Q: What does r2SCAN+rVV10 give for PbSiN2 (P3m1, trigonal) (+1% isotropic strain within the (0001) plane)?
A: The atomic volume is 15.4 A^3/atom.

Q: What does SevenNet-0 (machine-learned potential) give for HfSi3O8 (Fmm2, orthorhombic)?
A: The atomic volume is 20.8 A^3/atom.

Q: What does LDA give for Si4CGe3 (Amm2, orthorhombic)?
A: The atomic volume is 17.6 A^3/atom.

Task: estimate the r²SCAN result for RuCo2NiSi8 (Cm) (at 8 GPa).
Answer: atomic volume 12.7 A^3/atom

Q: What does PBE give for GaScO3 (P63/mmc, hexagonal)?
A: The atomic volume is 11.4 A^3/atom.

Task: estimate the PBEsol result for Ru (Fm-3m).
Answer: atomic volume 13.4 A^3/atom
In experiments on Ru (P63/mmc), the volume is 13.55 Å³/atom (diffraction).

Task: estimate the PBE result for CrMoN2 (R-3m) (remark: not the ground state).
Answer: atomic volume 9.6 A^3/atom

Q: What does PET-MAD-S 1.6+D3(BJ) (machine-learned potential) give for ordered Ta0.25Nb0.75Bi (Pmm2, orthorhombic) (at p = 6 GPa)?
A: The atomic volume is 21.6 A^3/atom.

Task: estimate the PBE+D3(BJ) result for zirconium diselenide (ZrSe2) (Pca21, orthorhombic).
Answer: atomic volume 22.6 A^3/atom

Task: estimate the PBEsol result for In4CdAs4S (R3m, rhombohedral).
Answer: atomic volume 27.6 A^3/atom

Task: estimate the EAM (force field) result for NiFe2 (P-3m1, trigonal) (+1% isotropic strain within the (0001) plane).
Answer: atomic volume 11.6 A^3/atom

Q: What does r²SCAN give for CuAl2 (C2/m, monoclinic) (+1% isotropic strain within the (001) plane)?
A: The atomic volume is 14.3 A^3/atom.
In the lab, unstrained CuAl2 (I4/mcm) shows a volume of 14.96 Å³/atom (diffraction).